Compound & Space group & Case & Functional & Volume [Å^3/atom] & experimental value \\
\hline
ordered Zr$_{0.5}$Ti$_{0.5}$Ge & No. 38 & biaxial ε$_{∥}$ = -2%, (001) plane & DFT (LDA) & 16 & - \\
cubic CaZrO$_{3}$ & No. 221 & - & PET-OMat-S (machine-learned potential) & 14 & volume 12.99 Å³/atom (diffraction) \\